Computed values

compound  space group  system  functional  remark  result  measured
BaCo2Si2  I4/mmm  -  PET-OMat-S (machine-learned potential)  -  minimum optical phonon frequency ω_min at the Γ point (imaginary modes negative) 110.3 cm-1  -
selenium(IV) oxide  No. 15  -  optPBE-vdW  -  atomic volume 16.0 Å³/atom  SeO2 (P42/mbc): volume = 14.75 Å³/atom (286 K, diffraction)
ScSnTe  P4/nmm  +1% biaxial strain in the (001) plane  HSE06 hybrid DFT  without LO-TO splitting  highest Γ-point phonon frequency 200 cm-1  -
ScCuTe2  P-421m  -  MACE-MPA-0 (machine-learned potential)  -  atomic volume 25.4 Å³/atom  -
Na3TeO3F3  R3  -  HSE06 hybrid DFT  -  minimum optical phonon frequency ω_min at the Γ point (imaginary modes negative) 125.0 cm-1  -
TiZr4Zn3  No. 123  -  DFT-LDA  doubtful: it includes the strain energy of another functional's geometry  E_f -0.21 eV/atom  -
CdHgZn2Se4  No. 156  applied [11-20]–[1-100] shear of +6.75%  r2SCAN meta-GGA  -  E_strain 6.697 meV/atom; shear stress 1.228 GPa  -
MgY3C  No. 221  -  WC+SOC  -  density of states within about 0.2 eV of the Fermi energy 1.394 states/eV per atom  -
PtPdSi  No. 216  -  GGA-PBEsol  -  density of states within about 0.2 eV of the Fermi energy 0.463 states/eV per atom; average vF 6.303 10⁵ m/s; Drude plasma energy ħω_p averaged over directions 6.643 eV; orientationally averaged ρλ figure of merit 9.514 10⁻¹⁶ Ω m²  -
Ir3In2Al  No. 123  +2.4% (001) biaxial strain  DFT-LDA  -  density of states within about 0.2 eV of the Fermi energy 0.330 states/eV per atom  -
Cu2CdGeS2Se2  No. 42  -2.4% (001) biaxial strain  GGA-PBEsol  without LO-TO splitting  highest Γ-point phonon frequency 342 cm-1  -
Al5P2As2Sb  No. 160  -  GGA-PBEsol  -  calculated lowest direct bandgap 0.722 eV  -
Mg3S2Se  No. 71  -  GGA-PBEsol  -  minimum optical phonon frequency ω_min at the Γ point (imaginary modes negative) 120.9 cm-1; average ε∞ 5.851; direction-averaged n(0) 2.419  -
Ba2RhNbO6  No. 225  -  GGA-PBEsol  -  polycrystalline shear modulus in the Voigt-Reuss-Hill approximation 96.48 GPa; polycrystalline Young's modulus (Hill) 245.9 GPa; C11 343.7 GPa; C12 100.6 GPa; C44 82.62 GPa  -
Ca2AgO6I  R3  +1.5% uniaxial strain along [1-100]  MACE-MPA-0+D3(BJ) (machine-learned potential)  -  atomic volume 14.3 Å³/atom  -
MoSeTe  No. 164  -  BEEF-vdW  -  calculated electronic band gap 0.00 eV  -